Simulation summary

| Formula | Symmetry | Case | measured | Method | Result |
|---|---|---|---|---|---|
| zirconium titanate | #11 | at a pressure of 2.5 GPa | ZrTiO4 (alloy, Pbcn) at ambient pressure: band gap = 3.65 eV (diffuse reflectance at room temperature) | DFT (PBE) | calculated smallest direct gap 2.867 eV |
| zinc blende SiGe | #216 | -2% uniaxial strain parallel to [111] | Si0.5Ge0.5 (alloy, amorphous): optical gap = 1.43 eV (film, hydrogenated a-Si,Ge:H, about 50 at.% Ge, magnetron sputtered, Tauc plot) | DFT (PBEsol) | calculated band gap 0.28 eV |
| HfNbCN | P4/mmm | - | - | DFT (PBEsol) | elastic constant C13 123.3 GPa; elastic constant C33 615.4 GPa; elastic constant C44 147.8 GPa |
| La8N4S3Se3 | #6 | ε_biax = -0.75% in the (001) plane | - | HSE06@PBE | calculated band gap 1.87 eV |